First-principles data

crystal, symmetry, system, expt., functional, computed energy band gap [eV]
orthorhombic magnesium mercury oxide (Mg3HgO4), No. 65, -, -, PBEsol+D3, 0.73
tetragonal Ba-Al compound BaAl4, No. 139, -, -, WC, 0.00
tetragonal Ca-Sc-Pt-Al compound CaScPt2Al, No. 119, -, -, HSE06 hybrid DFT, 0.00
monoclinic lithium orthotantalate, No. 12, ε_biax = -1% in the (001) plane, "unstrained Li3TaO4 (alloy, Fm-3m): band gap = 4.65 eV", DFT-LDA, 2.50
trigonal CsNaPH, No. 156, at a pressure of 3 GPa, -, HSE06 hybrid DFT, 2.26
tetragonal La-Pt-Al compound LaPt2Al2, No. 123, cell parameters taken from LaPt2Zn2, -, HSE06 hybrid DFT, 0.00
hexagonal Si5C, No. 187, -3% uniaxial deformation along [1-100], -, r2SCAN meta-GGA, 0.00
orthorhombic Cu2ZnSnS2Se2, No. 42, -, -, HSE12, 1.18
AlB2-type BaGa2, -, -, -, HSEsol+SOC, 0.00
rhombohedral Mg2ZnBe3As3H3, No. 146, -, -, DFT (PBEsol), 0.00
orthorhombic Zn-Ga-Sn compound ZnGaSn, No. 69, -, -, BLYP, 0.00
rhombohedral calcium palladium antimonide (Ca2Pd3Sb), No. 166, -, -, HSE06 hybrid DFT, 0.00
Ti2AlN, P63/mmc, +1.12% shear strain between [0001] and [11-20], "unstrained Ti2AlN (MAX phase, P63/mmc): band gap = 0 eV (a metal, no gap)", HSE12s, 0.00
orthorhombic scandium gallium phosphide (Sc2GaP), No. 63, ε_biax = +0.5% in the (001) plane, -, HSE06 hybrid DFT, 0.00
Hf2AlSi2, C2/m, -, -, vdW-DF-cx, 0.00
hexagonal Nb4InC2Te, No. 187, -, -, DFT-LDA, 0.00